Calculated properties

Calculations on ordered PbGeS$_{0.5}$Te$_{1.5}$ (R3m, no. 160) with PBEsol (remark: without LO-TO splitting) yield a top optical phonon of 194 cm-1.

Calculations on CaRuCoAs$_2$ (I-4m2, no. 119) with MACE-MPA-0 (machine-learned potential) (remark: doubtful: it relaxed to a cell whose proportions differ from the given one's by over 8%; without LO-TO splitting) yield a top optical phonon of 268 cm-1.

Calculations on Y$_2$Ga$_2$AlN$_5$ (R3m, no. 160) with PET-MAD-S 1.6 (machine-learned potential) (remark: without LO-TO splitting) yield a top optical phonon of 769 cm-1.

Calculations on CsGaAsH (P3m1) (on the lattice of CsGaPH) with r2SCAN (remark: without LO-TO splitting) yield a top optical phonon of 1711 cm-1.

Calculations on beta-NaS (P63/mmc) (+3% biaxial strain in the (0001) plane) with PBEsol (remark: without LO-TO splitting) yield a top optical phonon of 443 cm-1. As measured, unstrained NaS (P63/mmc) has a highest zone-centre phonon of 450 cm⁻¹ (powder, Raman).

With rVV10, we obtain for Bi$_2$AsPSe$_8$ (P1, no. 1) (remark: without LO-TO splitting) a top optical phonon of 379 cm-1.

With r2SCAN, we obtain for BaAuCd3 (I4mm) (remark: without LO-TO splitting) a top optical phonon of 126 cm-1.

With r2SCAN, we obtain for Ti$_4$IrAg (P4/mmm, no. 123) (at 8 GPa) (remark: without LO-TO splitting) a top optical phonon of 365 cm-1.

Calculations on ordered Mg$_{0.25}$Cd$_{0.5}$Zn$_{0.25}$Te (I-4, no. 82) with r2SCAN (remark: without LO-TO splitting) yield a top optical phonon of 255 cm-1.

With PBEsol, we obtain for ScBiS$_3$ (R3c, no. 161) (remark: without LO-TO splitting) a top optical phonon of 336 cm-1.

With PBEsol, we obtain for hcp Cd (at 6 GPa) (remark: doubtful: the k-mesh, or the interpolation on it, may be too coarse; without LO-TO splitting) a top optical phonon of 156 cm-1.

With PBEsol, we obtain for Zn$_4$SeS$_3$F$_4$ (P1, no. 1) (remark: without LO-TO splitting) a top optical phonon of 505 cm-1.